First-principles data

When Zr6SnPb [Pm-3] is calculated with MACE-MPA-0 (machine-learned potential), the energy of formation is -0.29 eV per atom. We ran HSE06+D3(BJ) on C<sub>46</sub>H<sub>26</sub>Br<sub>6</sub>N<sub>8</sub>O<sub>12</sub> [P-1] (under an applied pressure of 3 GPa) and found that its theoretical band gap is 2.15 eV. We ran rVV10 on C<sub>14</sub>H<sub>12</sub>N<sub>2</sub>Se<sub>4</sub> [P-1] (under an applied pressure of 2 GPa) (remark: doubtful: the gap is so narrow that the bands may be inverted) and found that its mean electron mass is 0.72 electron masses. We ran LAK on Zr<sub>4</sub>NiGaN<sub>2</sub> [P-6m2] (ε<sub>biax</sub> = +1.5% in the (0001) plane) and found that its density of states within about 0.2 eV of the Fermi level is 0.671 states/eV per atom. We ran PET-OMat-S+D3(BJ) (machine-learned potential) on CH<sub>6</sub>F<sub>6</sub>N<sub>3</sub>As [R-3m] (under an applied pressure of 6 GPa) (remark: without LO-TO splitting) and found that its top optical phonon is 3643 cm⁻¹. When MgZrPdCd [F-43m] is calculated with vdW-DF-cx, the density of states within about 0.2 eV of the Fermi level is 0.513 states/eV per atom and the mean Fermi velocity is 4.178 10⁵ m/s. When C8H24Cl2CuN4O8 [P-1] is calculated with r2SCAN+rVV10, the net moment is 0.02 μB per atom. When β-Mg<sub>2</sub>P<sub>2</sub>O<sub>7</sub> [C2/m] is calculated with mTASK, the mean electron mass is 0.49 electron masses. We ran HSE06 hybrid DFT on BaLa<sub>2</sub>MnS<sub>5</sub> [I4/mcm] (spin polarization neglected) and found that its theoretical band gap is 0.00 eV. We ran r2SCAN meta-GGA on TiMo4In [F-43m] (on the lattice of TiFe4In) and found that its mean distance to the nearest neighbour is 2.585 Å and its mean distance from the Mo site to its 6 nearest neighbours is 2.445 Å. When Ti<sub>2</sub>Mo<sub>3</sub> [R-3m] is calculated with DFT-LDA, the volume is 15.0 Å³ per atom. We ran SOGGA on TiAlSe<sub>3</sub> [Pnma] and found that its net moment is 0.20 μB per atom. Experiment gives KBe2BO3F2 (R32) an optical gap of 8.43 eV (UV absorption edge). When KBe<sub>2</sub>BO<sub>3</sub>F<sub>2</sub> [R32] (initial space group R32) is calculated with HSE06 hybrid DFT, the theoretical band gap is 8.19 eV. When CsAuSe<sub>2</sub> [P4/mbm] is calculated with AK13 (remark: doubtful), the hole mass (harmonic mean over directions) is 1.682 m_e. When a sheet of Sn<sub>2</sub>SeTe (in-plane ε<sub>xx</sub> = ε<sub>yy</sub> = -1%) is calculated with DFT (PBEsol) (remark: doubtful), the mean electron mass is 0.08 electron masses. When InGa<sub>3</sub>PSb<sub>3</sub> [Pmm2] is calculated with HSE06 hybrid DFT (remark: doubtful: it includes the strain energy of another functional's geometry), the energy of formation is -0.24 eV per atom.